DFT results

kyanite (Al2SiO5) [P-1], at 1.5 GPa by mBJ => calculated minimum direct energy gap 7.827 eV; vs experimental value: Al2SiO5 (kyanite, P-1) at ambient pressure: band gap = 9.4 eV (300 K, normal-incidence specular reflectance)
Al3PNSb [Imm2] by MACE-MPA-0 (machine-learned potential) (remark: doubtful: it relaxed to a cell whose proportions differ from the given one's by over 8%) => Voigt–Reuss–Hill shear modulus 27.04 GPa, VRH Young's modulus 73.96 GPa
cubic sodium monoxide [Fm-3m], +2.4% [111] uniaxial strain, lateral dimensions fixed by DFT-PBE => strain energy Es 1.712 meV atom⁻¹, longitudinal stress in uniaxial tension (+) or compression (−) 1.680 GPa
NaC [I41/acd] by DFT-PBE => lattice parameter along the a axis 6.763 Å, c lattice constant 12.59 Å, calculated density 1.615 g/cm3, mean nearest-neighbour (NN) spacing 1.934 Å; vs experimental value: a = 6.551, c = 12.771 Å (diffraction), density = 1.575 g/cm³ (288 K)